Computed values

Al$_4$Ge$_2$RhY in R-3m / r2SCAN / volume per atom 19 Å³ per atom
SrPdIn in Pnma / r2SCAN / volume per atom 25 Å³ per atom
Al$_8$CoIrPt$_4$ in C2/m / r2SCAN / volume per atom 15 Å³ per atom
O$_2$Sb$_2$Se$_3$Sr$_2$ in C2/m / PBEsol / volume per atom 23 Å³ per atom [experiment: O2Sb2Se3Sr2 (P21/c): volume 24.05 Å³/atom (295 K, diffraction)]
Zr2AgIn in P4/mmm / r2SCAN+rVV10 / volume per atom 21 Å³ per atom
PtSiTa in Pnma / PBEsol / volume per atom 15 Å³ per atom
CeTeCl in P4/nmm / MACE-MPA-0 (machine-learned potential) / volume per atom 28 Å³ per atom
MoAl in Fd-3m / EAM (force field) / volume per atom 17 Å³ per atom